Calculated properties

ScCuS2 in I-42d, +1.12% shear strain between [001] and [110]
functional: PBEsol
energy relative to the unstrained cell: 0.123 meV/atom
shear stress: 0.167 GPa

InBiO2 in R-3m
functional: PBEsol
formation energy: -1.25 eV/atom

CdSe in R3m
functional: bond-order (force field)
volume: 27.6 Å³/atom
lab value: CdSe (P63mc): volume = 28.05 Å³/atom (diffraction)

Na2HgSiS3Se in Cm
functional: HSE06
calculated smallest direct gap: 2.627 eV

BiGaCo2Nb2 in I-42d
functional: LDA
remark: doubtful: it includes the strain energy of another functional's geometry
formation energy: -0.29 eV/atom

Y3LaSr3O9 in R3
functional: PBEsol
lowest optical phonon at the zone centre (negative if imaginary): 59.27 cm⁻¹
mean electronic relative permittivity: 4.043
long-wavelength refractive index (mean over directions): 2.011
birefringence (extraordinary less ordinary index): 0.019

TaScO4 in P2_1/c
functional: PBEsol
mean electron effective mass: 0.64 m_e

Sn2GaMn6Si3 in Cmmm
functional: PBEsol
lowest optical phonon at the zone centre (negative if imaginary): -54.36 cm⁻¹